With HSE06, we obtain for a film with its surfaces parallel to the (010) planes of Mg3In2Ga (about 14 Å thick ({110} on the underlying tetragonal axes), with Pb for the outermost Ga) (remark: doubtful) an electronic density of states near the Fermi level (within about 0.2 eV) of 0.399 states/eV per atom.

Calculations on the Fe2Al(100) surface in I4/mmm, No. 139 (7.2 Å film) with HSE06 yield an electronic density of states near the Fermi level (within about 0.2 eV) of 0.237 states/eV per atom, a degree of spin polarisation around EF of -10.66 % and a maximum site-projected spin moment of 3.062 μB.

Calculations on the ZrFe4Si2(100) surface in P42/mnm, No. 136 (6.8 Å film) with HSE06 yield an electronic density of states near the Fermi level (within about 0.2 eV) of 0.367 states/eV per atom, a degree of spin polarisation around EF of -23.13 % and a maximum site-projected spin moment of 3.139 μB.

With r2SCAN+SOC, we obtain for the W2Mo5(001) surface in I4/mmm, No. 139 (11.0 Å film) (remark: doubtful) an electronic density of states near the Fermi level (within about 0.2 eV) of 0.790 states/eV per atom.

With HSE06, we obtain for the (101) surface of Sc5Ru4In in P4/mmm (6.3 Å film) (remark: doubtful) an electronic density of states near the Fermi level (within about 0.2 eV) of 0.445 states/eV per atom.

Calculations on the TiIrO4(110) surface in I41md, No. 109 (9.3 Å film) with PBEsol yield an electronic density of states near the Fermi level (within about 0.2 eV) of 0.556 states/eV per atom.

Calculations on the (001) surface of V7W2Mo2 in C2/m (11.4 Å film) with r2SCAN yield an electronic density of states near the Fermi level (within about 0.2 eV) of 0.907 states/eV per atom.

Calculations on the ThNiAl(10-10) surface in P-62m, No. 189 (12.0 Å film) with r2SCAN yield an electronic density of states near the Fermi level (within about 0.2 eV) of 0.622 states/eV per atom.

Calculations on BaMn2Bi2 in I4/mmm, No. 139 with PBEsol (remark: not the ground state) yield an electronic density of states near the Fermi level (within about 0.2 eV) of 0.941 states/eV per atom, a degree of spin polarisation around EF of -46.67 % and a maximum site-projected spin moment of 3.814 μB. Experimentally, it has an ordered moment of 3.83 μB (for Mn, at 4 K, by neutron diffraction, on a single crystal).

Calculations on Pt2Ag in P-3m1, No. 164 with r2SCAN+SOC yield an electronic density of states near the Fermi level (within about 0.2 eV) of 0.870 states/eV per atom and an average Fermi velocity of 4.608 10⁵ m/s.

With vdW-DF2, we obtain for the hexagonal Laves phase ZrV2(10-10) surface (4.5 Å film) an electronic density of states near the Fermi level (within about 0.2 eV) of 1.410 states/eV per atom.

With r2SCAN, we obtain for the (11-20) surface of NiAgCu2 in R-3m (3.9 Å film) an electronic density of states near the Fermi level (within about 0.2 eV) of 0.527 states/eV per atom, a degree of spin polarisation around EF of -40.58 % and a maximum site-projected spin moment of 0.727 μB.

Calculations on Ni3Fe in P63/mmc, No. 194 with r2SCAN+rVV10 yield an electronic density of states near the Fermi level (within about 0.2 eV) of 0.642 states/eV per atom, a degree of spin polarisation around EF of -59.94 % and a maximum site-projected spin moment of 3.176 μB. In the lab, Ni3Fe (Cu3Au type (L1_2), Pm-3m) shows an ordered moment of 2.97 μB (for Fe, 298 K, neutron diffraction and magnetization).

Calculations on a film with its surfaces parallel to the (0001) planes of Pt2Cu (about 13 Å thick, with Pd for the outermost Pt) with HSE12 (remark: doubtful) yield an electronic density of states near the Fermi level (within about 0.2 eV) of 0.527 states/eV per atom.

With r2SCAN, we obtain for a film with its surfaces parallel to the (001) planes of NbRh (about 11 Å thick) an electronic density of states near the Fermi level (within about 0.2 eV) of 0.702 states/eV per atom.

With PBEsol, we obtain for the Nb2NiAl3(10-10) surface in P63/mmc, No. 194 (4.4 Å film) an electronic density of states near the Fermi level (within about 0.2 eV) of 0.926 states/eV per atom.

Calculations on the AuCuIn4(101) surface in P4/mmm, No. 123 (7.4 Å film) with EV93 (remark: doubtful) yield an electronic density of states near the Fermi level (within about 0.2 eV) of 0.489 states/eV per atom.

With HSE12+SOC, we obtain for a film with its surfaces parallel to the (010) planes of Mg3Ga2Al (about 7 Å thick ({001} on the underlying tetragonal axes), with In for the outermost Mg) (remark: doubtful) an electronic density of states near the Fermi level (within about 0.2 eV) of 0.347 states/eV per atom.

With PBEsol, we obtain for a (100) film of Ta4WC5 (about 14 Å thick ({211} on the underlying cubic axes), with V for the outermost Ta) an electronic density of states near the Fermi level (within about 0.2 eV) of 0.432 states/eV per atom, a degree of spin polarisation around EF of 11.97 % and a maximum site-projected spin moment of 0.443 μB.

With optB88-vdW, we obtain for a film with its surfaces parallel to the (10-10) planes of TiPdIn (about 8 Å thick) (remark: doubtful: the average over energy may be far from the value at the Fermi level itself, and can even change the other way) an electronic density of states near the Fermi level (within about 0.2 eV) of 1.223 states/eV per atom.

With r2SCAN, we obtain for the Rh2Pd7(10-10) surface in P-31m, No. 162 (4.1 Å film) an electronic density of states near the Fermi level (within about 0.2 eV) of 2.124 states/eV per atom.

Calculations on the LiLaGe2(001) surface in Pnma, No. 62 (10.8 Å film) with r2SCAN+SOC yield an electronic density of states near the Fermi level (within about 0.2 eV) of 0.188 states/eV per atom.

Calculations on the V8Mo(100) surface in I4/mmm, No. 139 (8.9 Å film) with HSE06 yield an electronic density of states near the Fermi level (within about 0.2 eV) of 0.722 states/eV per atom.

Calculations on the ZrTa2Al4(101) surface in I4/mmm, No. 139 (4.2 Å film) with PBEsol yield an electronic density of states near the Fermi level (within about 0.2 eV) of 0.912 states/eV per atom.

With PBEsol, we obtain for the MgCuZn2Se4(100) surface in I-42m, No. 121 (14.0 Å film) an electronic density of states near the Fermi level (within about 0.2 eV) of 0.370 states/eV per atom.

With MS-PBEl, we obtain for the (010) surface of Ca2PtAu in Amm2 (7.8 Å film) an electronic density of states near the Fermi level (within about 0.2 eV) of 0.391 states/eV per atom.

Calculations on the TiRh8(110) surface in I4/mmm, No. 139 (22.8 Å film) with PBEsol yield an electronic density of states near the Fermi level (within about 0.2 eV) of 1.351 states/eV per atom.

Calculations on Ta3B2 in P4/mbm, No. 127 with HSE06 yield an electronic density of states near the Fermi level (within about 0.2 eV) of 0.221 states/eV per atom.

With r2SCAN+SOC, we obtain for TiMo2NbC4 in C2/m, No. 12 an electronic density of states near the Fermi level (within about 0.2 eV) of 0.252 states/eV per atom.

Calculations on a (101) film of Ti3RuZn2 (about 9 Å thick ({310} on the underlying cubic axes), with Hf for the outermost Ti) with PBEsol yield an electronic density of states near the Fermi level (within about 0.2 eV) of 0.840 states/eV per atom, a degree of spin polarisation around EF of 0.29 % and a maximum site-projected spin moment of 0.419 μB.

Calculations on the Cu4MnSe4(001) surface in I-42m, No. 121 (22.2 Å film) with BLYP yield an electronic density of states near the Fermi level (within about 0.2 eV) of 0.427 states/eV per atom, a degree of spin polarisation around EF of 83.52 % and a maximum site-projected spin moment of 3.528 μB.

Calculations on the CaBSi(11-20) surface in P-6m2, No. 187 (10.6 Å film) with PBEsol yield an electronic density of states near the Fermi level (within about 0.2 eV) of 0.438 states/eV per atom.